PBEsol run on orthorhombic SrSnO₃ (space group Cmcm) finished: computed band gap = 2.41 eV [measured: SrSnO3 (orthorhombic perovskite, Pnma): band gap = 4.27 eV (indirect)]
PET-MAD-S 1.6 (machine-learned potential) run on Cd2GeSe4 (space group I-4) finished: bulk modulus = 34 GPa
MACE-MPA-0 (machine-learned potential) run on tetragonal Hf₂Pd (space group I4/mcm) finished: volume = 19.7 Å³/atom [measured: Hf2Pd (I4/mmm): volume = 19.48 Å³/atom (diffraction)]
rVV10 run on trigonal ordered HfSe₁.₅Te₀.₅ (space group P3m1), -1.5% uniaxial strain parallel to [11̄00] finished: lowest optical phonon at the zone centre (negative if imaginary) = 20.47 cm⁻¹
PBEsol run on tetragonal InBi (space group P4₂/mnm) (remark: without LO-TO splitting) finished: highest zone-center phonon = 152 cm-1
HSE12s run on cubic Pt₂Al (space group Fm3̄m) finished: density of states within about 0.2 eV of the Fermi level = 0.249 states/eV per atom, mean Fermi velocity = 11.86 10⁵ m/s
rev-vdW-DF2 run on rhombohedral Pb₃Sn₂S₂Se₃ (space group R3m) (remark: doubtful: the gap is so narrow that the bands may be crossed or inverted) finished: computed smallest direct gap = 0.087 eV
MACE-MPA-0 (machine-learned potential) run on Ti2PtRe (space group P4/mmm) finished: formation energy = -0.70 eV/atom
PBEsol run on tetragonal Sc₃NiCu₂ (space group P4/mmm) finished: lowest optical phonon at the zone centre (negative if imaginary) = 95.84 cm⁻¹, resistivity from phonons at 300 K (in the basal plane) = 18.67 μΩ cm, resistivity from phonons at 300 K (along c) = 25.78 μΩ cm, electron-phonon coupling constant λ = 0.420, electrons' mean free path at 300 K = 4.549 nm
r2SCAN run on trigonal Ba₂ZnF₆ (space group P3̄m1), +1.5% uniaxial strain parallel to [0001] finished: volume = 14.6 Å³/atom
LDA run on tetragonal RuTiAl (space group I4mm) (remark: doubtful: it includes the strain energy of another functional's geometry) finished: energy of mixing from RuAl2 and RuTi2 in the I4/mmm structure = 11.48 meV/atom
PBEsol run on tetragonal MoCuAl₄ (space group I4/mmm) finished: resistivity at 300 K = 10.7 μΩ cm
PBEsol run on Pd3Si (space group Pm-3m) finished: volume = 14.0 Å³/atom
r2SCAN run on RbTlCuAuI4 (space group C2) finished: electron effective mass = 1.67 m_e
r2SCAN run on Li3TaSe2Te2 (space group Cmm2), +0.75% uniaxial strain along [010] finished: static dielectric constant = 4.5
rMS-RPBEl run on monoclinic TaWSe₃S (space group Pm), under biaxial strain of +1.5% in the (001) plane finished: computed band gap = 0.00 eV
PBEsol run on hexagonal SrHOI (space group P6₃mc), at p = 1.5 GPa finished: volume = 21.0 Å³/atom
PET-OMAD-S (machine-learned potential) run on monoclinic Cs₂Al₂As₂S (space group C2/m) finished: shear modulus (Hill average) = 18.16 GPa, Young's modulus (Hill average) = 44.23 GPa, Poisson's ratio (Hill average) = 0.217, longitudinal speed of sound in a polycrystal = 3.482 km/s, transverse speed of sound in a polycrystal = 2.092 km/s, elastic Debye temperature = 225.1 K
PBEsol run on orthorhombic ordered Ga₀.₄Al₀.₆P₀.₈As₀.₂ (space group Imm2), under biaxial strain of -2.4% in the (010) plane (remark: without LO-TO splitting) finished: highest zone-center phonon = 468 cm-1
BEEF-vdW run on monoclinic Cu₃AuAg (space group C2/c) finished: formation energy = 0.04 eV/atom
LDA run on cubic Rb₂CaMgF₆ (space group Fm3̄m) (remark: without LO-TO splitting) finished: highest zone-center phonon = 507 cm-1
PBEsol run on rhombohedral Al₃BP₄ (space group R3m) finished: formation energy = -0.34 eV/atom
PBEsol run on Au2AgSn2 (space group P-3m1) finished: resistivity times mean free path, ρλ (along c) = 10.51 10⁻¹⁶ Ω m²
vdW-DF3-opt1 run on tetragonal Sn₂PbSi₅ (space group P4̄2m), -2.25% [001] uniaxial strain, lateral dimensions fixed finished: density of states within about 0.2 eV of the Fermi level = 0.024 states/eV per atom, energy relative to the unstrained cell = 4.271 meV/atom, uniaxial stress, positive in tension = -2.256 GPa